Simulation summary

## 3R-AlAgO₂, Ni dopant on an Al site (Ni_Al), 25% Ni
PBEsol+SOC results
total spin magnetic moment of the cell: 1 μ_B
maximum spin magnetic moment on a single atom: 0.762 μ_B
maximum absolute local orbital moment: 0.053 μ_B

## Ca3InGa, (001) film, about 8 Å thick ({110} on the underlying tetragonal axes), with Li for the outermost Ca
HSE06 hybrid DFT results
computed band gap: 0.00 eV

## barytocalcite CaBaC₂O₆, (010) slab, 7.8 Å film
HISS results
remark: doubtful: it includes the strain energy of another functional's geometry
surface energy per unit area: 0.80 J/m²

## La₂Sb₄O₈BrCl in I4/mmm
HSE06 hybrid DFT results
volume per atom: 16.9 A^3/atom

## Sn₂Ge₃SiN₈ in R3m, neutral Sn vacancy defect (Vac_Sn) (4-fold site), 28-atom cell
r2SCAN meta-GGA results
computed largest eigenvalue gap in the neighborhood of the Fermi level: 0.500 eV
computed HOMO-LUMO gap: 0.000 eV

## MnTe₂ (manganese telluride) in Cmcm, neutral Mn vacancy defect (Vac_Mn), 24-atom cell, Te-rich
rVV10 results
formation energy: 0.62 eV

## Ni₂Pd₄Ge₂Si in Amm2
PET-OMat-S (machine-learned potential) results
lowest ω_opt(Γ) (< 0 if imaginary): 87.58 1/cm

## B₂NP in P4̄m2
r2SCAN meta-GGA results
me*: 0.32 m_e

## CsAlCl4 in Pnma, (100) surface, 17.5 Å film
r2SCAN meta-GGA results
conduction band minimum below the vacuum level: 1.10 eV

## W-Cr compound W₃Cr₂ in P4/mmm, (101) slab, 11.9 Å film
HSEsol results
net magnetization: 0.34 Bohr magnetons per atom

## Mn-Co-Al compound MnCo₃Al₄ in P4/mmm, (110) slab, 4.0 Å film
HSEsol results
computed band gap: 0.00 eV

## CaMgS₂ (calcium magnesium sulfide) in Cmcm, (001) slab, 13.7 Å film
SG4 results
conduction band minimum below the vacuum level: 1.94 eV

## VW₃S₇Se in P3m1, Br dopant on a Se site (Br_Se), 1 in 4
rVV10 results
substitution energy: 0.59 eV

## Ni-Cu-In compound Ni₂CuIn in I4̄m2, (100) slab, 7.5 Å film
DFT (PBEsol) results
workfunction: 4.58 eV

## Be₂CdSeS₂ in Cc
PET-OMAD-S (machine-learned potential) results
B0: 74 GPa

## BeO (beryllium oxide) in P6₃/m
r2SCAN meta-GGA results
volume per atom: 8.1 A^3/atom
experiment: BeO (P63mc): volume = 6.90 Å³/atom (diffraction)

## HfNi₂Si₂ (hafnium nickel silicide) in I4/mmm, Sb dopant on a Ni site (Sb_Ni), 1 in 10
r2SCAN meta-GGA results
substitution energy: 4.39 eV

## ordered Ba₀.₅Ca₀.₅As in P6̄m2, Ge dopant on an As site (Ge_As), 1 in 16
PBEsol+D3 results
remark: doubtful: the moment doesn't fit the electron count, so bands are partly filled on this k-mesh
total spin magnetic moment of the cell: 0.889 μ_B
maximum spin magnetic moment on a single atom: 0.335 μ_B

## HfTiN2 in R-3m, (11-20) surface, 7.7 Å film
HSE06 hybrid DFT results
computed band gap: 0.00 eV

## CdTlF₂Br in P4mm, 2D sheet, 3 layers
r2SCAN meta-GGA results
computed band gap: 0.00 eV

## TaNbAgS₄ (tantalum niobium silver sulfide) in P3m1, 2D sheet, 1 layer
DFT-LDA results
remark: doubtful
workfunction: 6.01 eV

## Cs2NaLiTe2 in P-4m2
DFT (PBEsol) results
polycrystalline shear modulus in the Voigt-Reuss-Hill approximation: 8.16 GPa
polycrystalline Young's modulus (Hill): 21.10 GPa
C11: 30.23 GPa
C12: 8.92 GPa
C13: 12.55 GPa
C33: 24.94 GPa

## Ta3MoC2 in P3m1
r2SCAN meta-GGA results
density of electronic states g(E) within roughly 0.4 eV on either side of the Fermi level: 0.323 states/eV per atom

## MgPbSe₂ (magnesium lead selenide) in C2/m, (100) slab, 4.0 Å film
DFT (PBEsol) results
surface energy per unit area: 0.37 J/m²

## Sb₂Se₃ in P2₁/m, (010) slab, 4.0 Å film
optB88-vdW results
conduction band minimum below the vacuum level: 3.79 eV
experiment: Sb2Se3 (Pnma): electron affinity = 4.15 eV

## Ga₆P₅As in P31m, Si dopant on a P site (Si_P) (site 2 of 2), 1 in 15
r2SCAN meta-GGA results
unit cell dimension a: 6.706 Å
unit cell dimension c: 6.388 Å
average distance from the dopant site to its 4 nearest neighbors: 2.363 Å
volumetric strain based on volume per atom: 0.438 %

## BiSb₃S₈ in Cm
HSE06+D3 results
calculated density: 4.751 g/cm3
mean nearest-neighbor separation: 2.334 Å
unit cell dimension a: 15.35 Å
lattice parameter b: 3.926 Å
unit cell dimension c: 11.73 Å
angle β between the conventional lattice vectors a and c: 124.8 °

## Y₄Sc₃InN₈ (yttrium scandium indium nitride) in R3m, neutral N vacancy defect (Vac_N) (site 5 of 8), 48-atom cell, from the pure elements
r2SCAN+SOC results
remark: doubtful: it includes the strain energy of another functional's geometry
formation energy: 3.79 eV

## CaScSb (calcium scandium antimonide) in I4/mmm, (100) slab, 8.9 Å film
r2SCAN meta-GGA results
workfunction: 3.30 eV

## Cr₂₃C₆ (chromium carbide) in Fm3̄m, Sc dopant on a Cr site (Sc_Cr) (12-fold site), 1 in 23
HSE06 hybrid DFT results
substitution energy: -1.09 eV

## Cu-Au-Sn compound Cu₆AuSn in P6̄m2
HSE06 hybrid DFT results
computed band gap: 0.00 eV

## Mg-Hf-Pt-Pd compound MgHfPtPd in F4̄3m, (110) slab, 4.6 Å film
HSE06 hybrid DFT results
workfunction: 3.88 eV